1. RbCuSb2Se2S2 (Cmcm): r2SCAN+rVV10 atomic volume 25.1 Å3/atom
2. D022 HfGa3 (I4/mmm): PBE ΔEf -0.38 eV per atom; vs measured: formation enthalpy -169.6 kJ/mol, or -0.4394 eV/atom (298 K, direct synthesis calorimetry)
3. Ce2W9O28 (I4/mmm): r2SCAN (remark: the magnetic order is undecided) magnetic moment per atom 0.05 μB/atom
4. Mn2Se3 (Immm): r2SCAN magnetic moment per atom 1.60 μB/atom
5. Pb(AsF6)F2 (C2/m): r2SCAN+rVV10 ΔEf -2.29 eV per atom
6. CsFeO2 (P212121): r2SCAN linear response, Monte Carlo linear-response Néel temperature TN 1056 K
7. YbPt2Si (Cmcm), NM calculation: r2SCAN atomic volume 17.1 Å3/atom; vs measured: YbPt2Si (Pnma): volume 16.80 Å³/atom (298 K, diffraction)
8. Ni2UO6 (P312): HSE06 calculated direct gap Eg^dir 1.50 eV
9. Li2PtSi3 (P63/mmc): r2SCAN ρ_calc 5.64 g/cm^3, formation energy with respect to competing phases -57 meV atom⁻¹, cohesive energy per atom 4.33 eV per atom, total density of states (TDOS) at EF 0.03 per eV per atom
10. cesium titanium trichloride (CsTiCl3) (C2/m): r2SCAN+U ρ_calc 3.26 g/cm^3
11. SrV2Cl6 (P-31m): r2SCAN+U maximum local magnetic moment 2.50 μ_B, saturation magnetization 0.00 T, energy change from FM to the most stable non-FM ordering -3 meV per magnetic atom
12. LuMn6Ge4Si2 (P6/mmm): PBEsol ρ_calc 8.16 g/cm^3, total density of states (TDOS) at EF 0.60 per eV per atom